Compound	Space group	System	Theory	Remark	Result	measured
hexagonal V$_{36}$Rh$_{17}$SiC$_{18}$	P$\bar{6}$m2	-	r2SCAN	-	bulk modulus 256 GPa	-
monoclinic Ti$_{15}$MnSi$_{16}$	Cm	-	r2SCAN	-	density 4.32 g/cm³; energy above competing phases 26 meV/atom; cohesive energy 5.37 eV/atom; states at Fermi level 0.30 per eV per atom	-
tetragonal Nb$_{4}$FeP	P4/mcc	-	r2SCAN	-	bulk modulus 194 GPa	-
monoclinic lithium metatitanate	-	-	HSE06	-	formation energy -2.75 eV per atom	formation enthalpy -1670.7 kJ/mol (298.15 K)
orthorhombic SmInO$_{3}$	-	-	G0W0@r2SCAN	4f levels left out	calculated band gap by G0W0 4.75 eV	optical gap 4.12 eV (powder, diffuse reflectance)
cubic ordered In$_{0.125}$Ga$_{0.875}$Sb	F$\bar{4}$3m	point defect $\mathrm{Be_{Ga}}$	the study of a defect (r2SCAN+rVV10, against HSE06's band edges)	-	defect's formation energy in mid-gap, under the growth that favours it 0.03 eV	-
monoclinic In$_{2}$Ga$_{4}$O$_{9}$	C2/m	element: Ga	GIPAW in r2SCAN-L, on the structure from r2SCAN	-	mean shift of ⁷¹Ga 166 ppm; largest span of ⁷¹Ga's shielding 77 ppm	-
HfZrN	P3m1	(10-11) surface	r2SCAN	on the HfN side of (10−11), with the saddle 0.55 eV below the gas	barrier to splitting gaseous H2O in r2SCAN 0.00 eV	-
tetragonal Ru$_{5}$Rh$_{4}$	I4/mmm	-	r2SCAN	-	elongation of the equilibrium shape 1.07; flatness of the equilibrium shape 1; share of the equilibrium shape on its main form of face 56 %; mean surface energy of the equilibrium shape 2.67 J/m²; formation energy of a 5 nm particle 0.323 eV per atom; sphericity of the equilibrium shape 0.94	-
orthorhombic Ag$_{7}$CuCr$_{8}$Hf$_{8}$S$_{32}$(001) slab	Fmm2	-	r2SCAN	-	surface energy 0.64 J/m²	-
Ca2SnO4	Pbca	-	r2SCAN	-	density 4.61 g/cm³; energy above competing phases 44 meV/atom; cohesive energy 5.35 eV/atom	-
tetragonal ScNbNi$_{2}$Sn$_{2}$	I$\bar{4}$2d	-	DD-RSH-CAM with spin-orbit coupling	-	calculated excess of the least direct gap over the band gap by DD-RSH-CAM 0.00 eV	-
tetragonal ordered Mg$_{0.5}$Cd$_{0.5}$Te	P$\bar{4}$m2	-	r2SCAN+rVV10	-	elongation of the equilibrium shape 1; flatness of the equilibrium shape 1.05; share of the equilibrium shape on its main form of face 61 %; mean surface energy of the equilibrium shape 0.42 J/m²; formation energy of a 5 nm particle -0.652 eV per atom; sphericity of the equilibrium shape 0.91	-
Sr3GaN3	P63/m	-	HSE06	-	calculated band gap 1.45 eV	-
rhombohedral TlBS$_{2}$	R$\bar{3}$m	-	r2SCAN	-	volume 21.4 Å³ per atom	volume 20.49 Å³/atom (diffraction)
triclinic Ba$_{4}$Sn$_{11}$IrO$_{16}$	P1	-	r2SCAN	-	formation energy -1.73 eV per atom	-
monoclinic BaRu$_{3}$O$_{9}$(010) slab	P2$_{1}$/m	-	r2SCAN	-	surface energy 0.72 J/m²	-
AgGa	Pmmn	-	r2SCAN+rVV10	-	volume 16.6 Å³ per atom	AgGa (Pm-3m): volume 15.94 Å³/atom (diffraction)
trigonal BiTiRuO$_{6}$	P312	-	r2SCAN	-	formation energy -1.91 eV per atom	-
tetragonal Mn$_{7}$GeN$_{2}$	P4/mmm	-	r2SCAN	-	density 6.37 g/cm³; energy above competing phases 20 meV/atom; cohesive energy 3.94 eV/atom; states at Fermi level 0.50 per eV per atom	-
monoclinic NaUCl$_{6}$	C2/m	-	r2SCAN+rVV10	-	density 3.46 g/cm³; energy above competing phases -32 meV/atom; cohesive energy 3.92 eV/atom	-
monoclinic ordered ZnSiAs$_{1.5}$P$_{0.5}$	C2	-	HSE06	-	calculated band gap 1.77 eV	-
orthorhombic Pr$_{2}$MgIr$_{2}$(011) slab	Immm	-	r2SCAN	-	surface energy 1.13 J/m²	-
rhombohedral GeMoO$_{2}$	R$\bar{3}$m	-	HSE06	-	calculated band gap 0.00 eV	-
orthorhombic Pd$_{4}$Au$_{3}$	Immm	point defect $\mathrm{Be_{i}}$	r2SCAN	-	binding energy of one added Be atom 0.61 eV; volume that one added Be atom takes up 10.7 Å³; change of the cell's net moment with one Be atom added 0.00 μB	-
cubic antiperovskite Mn$_{3}$InN	-	-	r2SCAN	-	formation energy -0.34 eV per atom	-
CaC2-type yttrium dicarbide	-	-	r2SCAN	-	elongation of the equilibrium shape 1.5; flatness of the equilibrium shape 1; share of the equilibrium shape on its main form of face 75 %; mean surface energy of the equilibrium shape 0.866 J/m²; formation energy of a 5 nm particle -0.246 eV per atom; sphericity of the equilibrium shape 0.79	-
orthorhombic Er$_{6}$Ag$_{2}$In	Immm	-	r2SCAN	-	mean energy of a set of vacancies 0.89 eV	-
monoclinic lutetium hafnate	C2/m	point defect $\mathrm{Ni_{i}}$	r2SCAN, against HSE06's band edges	-	defect's donor level, below the conduction-band bottom 2.15 eV; defect's acceptor level, above the valence-band top 5.04 eV; defect's deepest level, from the nearer band edge 2.74 eV	-
α-trilithium hexahydroaluminate(11$\bar{2}$0) slab	-	alternative termination	r2SCAN	may be polar	surface energy 0.96 J/m²	-
orthorhombic cobalt digermanide	Cmce	bismuth dissolved at low concentration	r2SCAN	-	heat of solution of Bi 1.45 eV; heat of solution of Bi at saturation 1.45 eV; change of volume by one atom of Bi 13.0 Å³	-
La4AgO7	C2/m	(100) surface	r2SCAN	-	surface energy 0.96 J/m²	-